DFT results

## TiCo2Ge [Fm-3m], -1% biaxial strain in the (110) plane
PBEsol results
net moment: 0.49 μB/atom
experiment: unstrained TiCo2Ge (L2_1 Heusler, Fm-3m): saturation moment per atom 0.485 μB (5 K, SQUID magnetometry)

## Ni2Dy2Te [P-6m2]
r²SCAN results
net moment: 1.97 μB/atom